1. Mg2MoC2F (P-6m2), on the lattice of Mg2MoN2F: GGA-PBEsol density of electronic states g(E) within roughly 0.2 eV on either side of the Fermi level 0.527 states/eV per atom
2. NbAs (Fm-3m): WC density of electronic states g(E) within roughly 0.2 eV on either side of the Fermi level 0.881 states/eV per atom, mean Fermi velocity ⟨vF⟩ 5.360 10⁵ m/s, relative total energy (I41md phase taken as zero) 457.6 meV per atom
3. MoRh5 (Cm): LDA density of electronic states g(E) within roughly 0.2 eV on either side of the Fermi level 1.068 states/eV per atom
4. Cu3Sn (P63/mmc), -1.5% uniaxial strain along [1-100]: GGA-PBEsol (remark: doubtful) density of electronic states g(E) within roughly 0.2 eV on either side of the Fermi level 0.284 states/eV per atom
5. Cs2TlMnH6 (Fm-3m): MS2 density of electronic states g(E) within roughly 0.2 eV on either side of the Fermi level 0.128 states/eV per atom, spin polarization ratio near the Fermi energy 98.67 %, largest local magnetic moment (spin contribution) 3.397 μB
6. VWTe4, sheet: LDA density of electronic states g(E) within roughly 0.2 eV on either side of the Fermi level 0.766 states/eV per atom, largest local magnetic moment (spin contribution) 0.000 μB
7. CaMn2PAs (I4mm): LDA density of electronic states g(E) within roughly 0.2 eV on either side of the Fermi level 0.697 states/eV per atom, spin polarization ratio near the Fermi energy -32.74 %, largest local magnetic moment (spin contribution) 1.419 μB
8. FeNi2Ge (P4/mmm), +2% biaxial strain parallel to (001), zero out-of-plane strain: GGA-PBEsol (remark: not the ground state) density of electronic states g(E) within roughly 0.2 eV on either side of the Fermi level 0.792 states/eV per atom, mean Fermi velocity ⟨vF⟩ 2.127 10⁵ m/s, spin polarization ratio near the Fermi energy -56.09 %, largest local magnetic moment (spin contribution) 2.174 μB, elastic strain energy 12.06 meV per atom, avg. in-plane stress (+ = tension) 8.177 GPa
9. LaAg3Si2 (P6/mmm): GGA-PBE density of electronic states g(E) within roughly 0.2 eV on either side of the Fermi level 0.439 states/eV per atom
10. LiPtF6 (R-3): AM05 density of electronic states g(E) within roughly 0.2 eV on either side of the Fermi level 0.931 states/eV per atom
11. Nb2S3Se (P3m1), +2% biaxial strain parallel to (0001), zero out-of-plane strain: LDA density of electronic states g(E) within roughly 0.2 eV on either side of the Fermi level 0.921 states/eV per atom
12. NbPCl (P-6m2): optB88-vdW density of electronic states g(E) within roughly 0.2 eV on either side of the Fermi level 0.526 states/eV per atom
13. Sc2BC2 (I4/mmm): GGA-PBE density of electronic states g(E) within roughly 0.2 eV on either side of the Fermi level 0.382 states/eV per atom, unscreened plasma energy averaged over polarisation directions 3.801 eV, basal-plane Drude plasma energy ħω_p 2.889 eV, intraband plasma frequency ωp (E ∥ c) 5.162 eV, directionally averaged resistivity–mean free path product 15.58 10⁻¹⁶ Ω m², resistivity–mean free path product in the basal plane 20.88 10⁻¹⁶ Ω m²
14. Al2PI (P-6m2): r²SCAN density of electronic states g(E) within roughly 0.2 eV on either side of the Fermi level 0.356 states/eV per atom
15. Ta2PdS6 (C2/m): r²SCAN density of electronic states g(E) within roughly 0.2 eV on either side of the Fermi level 0.100 states/eV per atom
16. rhombohedral Sb (R-3m), +1% uniaxial strain along [11-20], other dimensions held: GGA-PBEsol (remark: doubtful) density of electronic states g(E) within roughly 0.2 eV on either side of the Fermi level 0.080 states/eV per atom
17. CaCoO2 (P4/mmm): r2SCAN+rVV10 density of electronic states g(E) within roughly 0.2 eV on either side of the Fermi level 0.632 states/eV per atom, mean Fermi velocity ⟨vF⟩ 3.143 10⁵ m/s, spin polarization ratio near the Fermi energy -80.08 %, largest local magnetic moment (spin contribution) 2.061 μB
18. CuPd5P2As2 (Fmm2), (010) plane strained biaxially by -2.4%: GGA-PBEsol density of electronic states g(E) within roughly 0.2 eV on either side of the Fermi level 0.582 states/eV per atom, elastic strain energy 9.524 meV per atom, avg. in-plane stress (+ = tension) -3.863 GPa
19. Ni4AuCuSn2 (Amm2), [100] axis strained uniaxially by -1%: GGA-PBEsol density of electronic states g(E) within roughly 0.2 eV on either side of the Fermi level 0.576 states/eV per atom, elastic strain energy 0.440 meV per atom, longitudinal stress in uniaxial tension (+) or compression (−) -1.155 GPa
20. FeCoPt2 (Fm-3m): PW91 (remark: not the ground state) density of electronic states g(E) within roughly 0.2 eV on either side of the Fermi level 1.363 states/eV per atom, mean Fermi velocity ⟨vF⟩ 2.595 10⁵ m/s, spin polarization ratio near the Fermi energy -79.97 %, largest local magnetic moment (spin contribution) 2.933 μB
21. PtSi (Pm-3m): GGA-PBEsol density of electronic states g(E) within roughly 0.2 eV on either side of the Fermi level 0.327 states/eV per atom, mean Fermi velocity ⟨vF⟩ 9.716 10⁵ m/s
22. HgCuO (Cmme), using the InCuO cell parameters: WC density of electronic states g(E) within roughly 0.2 eV on either side of the Fermi level 0.387 states/eV per atom
23. monoclinic Cr3Te4, (010) plane strained biaxially by -2%: GGA-PBE density of electronic states g(E) within roughly 0.2 eV on either side of the Fermi level 0.370 states/eV per atom, spin polarization ratio near the Fermi energy 76.41 %, largest local magnetic moment (spin contribution) 3.319 μB, elastic strain energy 5.504 meV per atom, avg. in-plane stress (+ = tension) -1.799 GPa; vs observed: unstrained Cr3Te4 (monoclinic, C2/m): ordered moment 2.68 μB (single crystal, for Cr, 3 K, field-dependent magnetization M(H))
24. 1T-TiSe2 (P-3m1), +0.5% biaxial strain in the (0001) plane: vdW-DF-cx density of electronic states g(E) within roughly 0.2 eV on either side of the Fermi level 0.279 states/eV per atom, mean Fermi velocity ⟨vF⟩ 3.610 10⁵ m/s, elastic strain energy 0.456 meV per atom, avg. in-plane stress (+ = tension) 0.731 GPa
25. SnGeSi (P3m1), uniaxial strain ∥ [11-20]: -3%, transverse dimensions constant: r²SCAN density of electronic states g(E) within roughly 0.2 eV on either side of the Fermi level 0.023 states/eV per atom, elastic strain energy 9.598 meV per atom, longitudinal stress in uniaxial tension (+) or compression (−) -4.108 GPa
26. Lu4IrAuAg2 (R-3m): r²SCAN density of electronic states g(E) within roughly 0.2 eV on either side of the Fermi level 0.532 states/eV per atom
27. Pb2SbVO6 (Amm2), -1% uniaxial strain along [010]: LAK density of electronic states g(E) within roughly 0.2 eV on either side of the Fermi level 0.239 states/eV per atom, spin polarization ratio near the Fermi energy 83.43 %, largest local magnetic moment (spin contribution) 1.616 μB
28. Ag3Zn3CdSn (Pmm2), +1.6% biaxial strain parallel to (100), zero out-of-plane strain: GGA-PBEsol (remark: doubtful: the k-mesh, or the interpolation on it, may be too coarse) density of electronic states g(E) within roughly 0.2 eV on either side of the Fermi level 0.310 states/eV per atom
29. Al2B2N3Sb (Amm2), under an applied pressure of 8 GPa: r²SCAN density of electronic states g(E) within roughly 0.2 eV on either side of the Fermi level 0.155 states/eV per atom
30. RuMo2Si6 (P-3m1), under an applied pressure of 1.5 GPa: r²SCAN density of electronic states g(E) within roughly 0.2 eV on either side of the Fermi level 0.511 states/eV per atom
31. Mn3InC (Pm-3m), using the Ti3InC cell parameters: GGA-PBEsol density of electronic states g(E) within roughly 0.2 eV on either side of the Fermi level 0.702 states/eV per atom, spin polarization ratio near the Fermi energy -36.76 %, largest local magnetic moment (spin contribution) 2.898 μB
32. Hf2TiCrN4 (P2/m), (100) plane strained biaxially by +1.5%: GGA-PBEsol density of electronic states g(E) within roughly 0.2 eV on either side of the Fermi level 0.436 states/eV per atom, spin polarization ratio near the Fermi energy -8.71 %, largest local magnetic moment (spin contribution) 1.538 μB